First-principles data

dolomite-type SrSn(BO3)2, (10-14) facet, slab: large by the study of adsorption in HSE06 (starting from r²SCAN's structures) → E_ads of NH3 (HSE06) -1.23 eV
Ba2In2O5 (space group Ima2) by r²SCAN+rVV10 → average volume per atom 16.9 Å³ per atom; vs measured: volume 16.97 Å³/atom (diffraction)
Gd2Ti2O7 pyrochlore by r2SCAN → maximum on-site magnetic moment 6.82 μ_B, saturation magnetization 0.00 T, energy of the lowest non-ferromagnetic order relative to the ferromagnetic state -3 meV per magnetic atom; vs measured: ordered moment 7 μB (pyrochlore, polycrystal, for Gd, 0.8 K, on the ordered three quarters of Gd spins, intermediate phase, 160Gd-enriched, polarised neutron diffraction)
Mo3 O12 Sc2 (space group Pbcn, No. 60) by r²SCAN+U → K_0 33 GPa
Ba2 In1 O6 Ru1 (space group P-3m1, No. 164), (01-11) facet by r2SCAN → vacuum work function 4.01 eV
Cd3 O5 Si1 (space group P4/nmm, No. 129), (101) facet by band alignment in G0W0 (on r²SCAN's bands) → G0W0 electron affinity 4.52 eV, G0W0 driving force for photocatalytic hydrogen evolution at pH 7 -0.50 eV, hole driving force for water oxidation (G0W0, pH 7) 2.16 eV, lower of the G0W0 driving forces for HER and OER on the most stable facet at pH 7 -0.50 eV
Ca1 Cd7 Cu16 S32 Si8 (space group Cm, No. 8) by HSE06 → magnetic moment 0.00 μB/atom
Al1 Cr8 O48 Te8 Y7 (space group P-1, No. 2), (0001) facet by r²SCAN+U → IP 6.13 eV
Al16 Hg1 Ni7 O32 (space group Cm, No. 8) by r²SCAN+U → K_0 206 GPa
In2 Mg2 S5 (space group P-3m1, No. 164), (0001) facet by the study of adsorption in HSE06+D4 (starting from r²SCAN's structures) → adsorption energy of oxygen from HSE06 with the D4 dispersion correction 2.79 eV, adsorption energy of sulfur from HSE06 with the D4 dispersion correction 1.89 eV, HSE06+D4 adsorption energy difference (O minus S) 0.906 eV
La1 Li3 Sb2 (space group P-3m1, No. 164) by HSE06 → computed VBM–CBM gap 0.44 eV
Ca1 Ge4 O9 (space group P321, No. 150) by r2SCAN → high-frequency dielectric constant ε_∞ (r2SCAN) 3.26
Ga4 O7 Sr1 (space group C2/c, No. 15), (201) facet by r²SCAN+rVV10 → specific surface energy 1.34 J m-2
rhombohedral LaFeO3, (10-14) facet by r²SCAN+U → cation-site CO adsorption energy -0.32 eV
YCu4Si2 (space group Cmmm) by r2SCAN → computed VBM–CBM gap 0.00 eV
ZrPtAl (space group P-62m) by r2SCAN → shear modulus μ 55 GPa, Young's modulus 149 GPa
K2MnO3 (space group Cmcm) by r2SCAN → E_f(V_O) at the surface 3.49 eV
Pt1 Sr1 Zn1 (space group Cmcm, No. 63), (011) facet by r2SCAN → vacuum work function 2.88 eV
triclinic WO3 (space group P-1) by r2SCAN → K_0 42 GPa; vs measured: WO3 (P21/c): bulk modulus 27 GPa
Ag1 Tb2 Zn1 (space group P4/mmm, No. 123), neutral vacancy on the zinc sublattice by r²SCAN+rVV10 (remark: 4f moments left out) → M_tot(with vacancy) − M_tot(pristine) 0.00 μ_B
B2 Os1 Sc1 (space group Pnma, No. 62) by r²SCAN+rVV10 → shear modulus μ 142 GPa, Young's modulus 357 GPa
Ge1 Rh5 V2 (space group P4/mmm, No. 123) by r2SCAN → shear modulus μ 99 GPa, Young's modulus 262 GPa
Ag1 Bi2 K1 O4 (space group C2/m, No. 12) by r²SCAN+rVV10 → K_0 39 GPa
Rh2 Ru1 (space group I4/mmm, No. 139), (103) facet by RPBE → DFT-RPBE adsorption energy E_ad of molecularly adsorbed H2O -0.20 eV